Simulation summary

Task: estimate the DFT-r2SCAN result for Mg2MnWN4 [P2_1, no. 4].
Answer: volume 13 Å³ per atom

Q: What does DFT-PBEsol give for CrNb6O4 [P4/mmm] (remark: the magnetic order is undecided)?
A: The largest atomic moment is 1.84 μB, the magnetisation is 0.15 T, the size of the spin polarisation at Fermi level is 20 % and the lead of parallel spins over the best other order is 0.0 meV per magnetic atom.

Q: What does DFT-r2SCAN give for YNiRuIrPdZn [P4/nmm, no. 129]?
A: The formation energy is -0.2 eV per atom.

Q: What does the Hubbard-I limit (on PBEsol, with multiplets scaled to measurement) give for RbEuS2 [R-3m, no. 166]?
A: The charge-transfer energy from the filled bands to the 4f shell is 1.46 eV and the valence of the lanthanide in the Hubbard-I limit is 3.

Task: estimate the DFT-r2SCAN result for HfAlC [P4/nmm, no. 129].
Answer: formation energy -0.6 eV per atom

Task: estimate the r2SCAN+rVV10 result for LaHfSbO5 [P2_1/c, no. 14].
Answer: formation energy -3.1 eV per atom

Q: What does DFT-r2SCAN give for Ta4MnFe2Co3Si2 [Amm2, no. 38]?
A: The density is 12.08 g/cm³, the energy above competing phases is 49 meV/atom, the cohesive energy is 6.05 eV/atom and the states at Fermi level is 0.77 per eV per atom.

Task: estimate the DFT-r2SCAN result for Ba4CaGd3Y4O15 [Pm, no. 6].
Answer: volume 17 Å³ per atom

Q: What does DFT-r2SCAN give for TiVRuAl [F-43m]?
A: The lead of parallel spins over the best other order is 66 meV per magnetic atom.

Task: estimate the DFT-r2SCAN result for NaV4O8 [I-4].
Answer: density 4.12 g/cm³, energy above competing phases 34 meV/atom, cohesive energy 5.86 eV/atom and states at Fermi level 0.24 per eV per atom

Task: estimate the r2SCAN+rVV10 result for Ga3CrTe6 [C2/m, no. 12].
Answer: formation energy -0.4 eV per atom

Q: What does DFT-r2SCAN give for MnIr3Sn2 [C2/m, no. 12]?
A: The formation energy is -0.2 eV per atom.